First-principles data

[rVV10] C₆Al₂Cl₁₀N₂S₄ in P1̄, No. 2, under 0.5 GPa: calculated E_g^dir = 0.760 eV
[PET-OMat-S (machine-learned potential)] UCo₅Si₃ in P4/mmm, No. 123 (remark: without LO-TO splitting): highest-frequency Γ mode without LO–TO splitting = 427 cm-1
[r²SCAN] CuAl in R-3m: volume = 13.3 A^3/atom [observed: CuAl (C2/m): volume = 14.03 Å³/atom (diffraction)]
[PET-MAD-S 1.6+D3(BJ) (machine-learned potential)] SiI₃At in Pmn2₁, No. 31 (remark: without LO-TO splitting): highest-frequency Γ mode without LO–TO splitting = 401 cm-1
[r²SCAN] BaSr3Pt4Te4 in C2/m, +1% uniaxial strain along [010]: longest Ba–X distance (X = first-shell neighbor) = 3.539 Å, average transverse strain = -0.351 %
[PBEsol+D3(BJ)] Ga2TeS in R3m, -1% uniaxial strain along [1-100]: calculated E_g^dir = 0.370 eV
[PBEsol] Mn₃Pb in P4mm, No. 99: net spin moment = 0.00 μB per atom
[mBEEF] Ga₂Se₃ in Pnma, No. 62 (remark: doubtful: it includes the strain energy of another functional's geometry): enthalpy of formation = -0.52 eV/atom [observed: Ga2Se3 (cubic, F-43m): formation enthalpy = -408.8 kJ/mol (298 K)]
[HSE06] ordered LaTa₀.₅Nb₀.₅O₄ in P2, No. 3: calculated energy band gap = 5.15 eV
[r²SCAN] AsIn₂AlO₆ in R3, No. 146: enthalpy of formation = -1.94 eV/atom
[SevenNet-0 (machine-learned potential)] W₅Rh in P4/mmm, No. 123: lowest zone-centre optic mode frequency (negative when imaginary) = 62.75 cm-1
[PBEsol] LiRuC₂O₆ in R3̄, No. 148: D(E) averaged from about 0.2 eV below to about 0.2 eV above E_F = 0.428 states/eV per atom, spin polarisation in the vicinity of the Fermi level = -98.24 %, Voigt–Reuss–Hill shear modulus = 46.25 GPa, isotropic Young's modulus in the Voigt–Reuss–Hill (VRH) scheme = 117.0 GPa, C11 = 206.8 GPa, C12 = 60.24 GPa